First-principles data

* Nb2W3Ta2 in No. 166: r2SCAN c33 293.8 GPa, c44 73.30 GPa, ν_VRH 0.384, aggregate compressional wave velocity VP 4.559 km s⁻¹, polycrystalline shear wave velocity 1.977 km s⁻¹, Debye characteristic temperature from elastic data 258.9 K
* InSc2S in No. 166, -3% [1-100] uniaxial strain: HSE06 D(E) averaged from about 0.2 eV below to about 0.2 eV above EF 0.406 states/eV per atom, average Fermi velocity 4.557 10⁵ m/s, strain energy 6.109 meV per atom, σ (uniaxial, tension positive) -3.140 GPa
* NiCuO2 in No. 15: PBEsol magnetization M 0.23 μB/atom
* AlNa2H5 in No. 123, biaxial ε∥ = +1.2%, (110) plane: PBEsol energy at which optical absorption first reaches 10 per micrometre 4.621 eV, reflectivity at 589 nm 9.817 %, n at 589 nm 1.913, imaginary refractive index (589 nm) 0.001, n at 193 nm 2.358, imaginary refractive index (193 nm) 1.715
* InIr7 in No. 225: SG4 (remark: doubtful) D(E) averaged from about 0.2 eV below to about 0.2 eV above EF 0.757 states/eV per atom
* In2Cu2NiAgZr2 in No. 115: PET-OMat-S (machine-learned potential) formation energy from the elements -0.26 eV per atom
* diaboleite (H4Pb2CuO4Cl2): PBEsol+U magnetization M 0.08 μB/atom
* Co6NiRu in No. 25: r2SCAN magnetization M 1.44 μB/atom
* HgK2Rb2P2 in No. 166: PBEsol bulk modulus 17 GPa
* Ca6CrSO7 in F-43m: PBEsol (remark: doubtful: the average over energy may be far from the value at the Fermi level itself, and can even change the other way) D(E) averaged from about 0.4 eV below to about 0.4 eV above EF 0.272 states/eV per atom
* ordered In0.5Ga0.5P in No. 156, biaxial ε∥ = +0.75%, (0001) plane: r2SCAN cell volume per atom 23.2 Å3/atom
* TlKI2 in No. 166: PBEsol cell volume per atom 42.2 Å3/atom
* SrAuIn3 in I4mm: r2SCAN D(E) averaged from about 0.2 eV below to about 0.2 eV above EF 0.370 states/eV per atom
* Al4Co5Ti3 in No. 25, biaxial ε∥ = +1.5%, (010) plane: r2SCAN (remark: doubtful) calculated bandgap energy 0.00 eV
* Ba2SrFe3O9 in P-3m1, +0.75% shear strain between [11-20] and [1-100]: HISS magnetization M 0.80 μB/atom
* PF3 in No. 40, biaxial ε∥ = +1.5%, (100) plane: LDA calculated min. direct gap 5.662 eV
* C20H16Br2 in No. 2, P = 3 GPa: PET-OMat-S+D3(BJ) (machine-learned potential) cell volume per atom 8.8 Å3/atom; vs measured: C20H16Br2 (P-1) at ambient pressure: volume = 10.60 Å³/atom (133 K, diffraction)
* Al3Pt2 in No. 164, +1.2% [0001] uniaxial strain: r2SCAN (remark: without LO-TO splitting) highest Γ-point phonon frequency 348 cm⁻¹
* InBiPb2S5 in No. 36: PET-OMat-S (machine-learned potential) (remark: doubtful: it relaxed to a cell whose proportions differ from the given one's by over 8%) bulk modulus 22 GPa
* NiMo4W in No. 156: PBEsol lattice parameter a 2.722 Å, c-axis length 13.93 Å, ρ_calc 11.63 g/cm^3, avg. NN distance rNN 2.678 Å
* CdSn2O2I2 in No. 12, in the unit cell of Pb2CdO2I2: HSE06 calculated bandgap energy 2.32 eV
* KRuAlH6 in P312: MACE-MPA-0 (machine-learned potential) formation energy from the elements -0.31 eV per atom
* MnTa3O8 in No. 8: HISS (remark: not the ground state) largest local spin magnetic moment μ_spin 4.261 Bohr magnetons
* Tl2AgMnTe4 in No. 121: HSE12s cell volume per atom 36.5 Å3/atom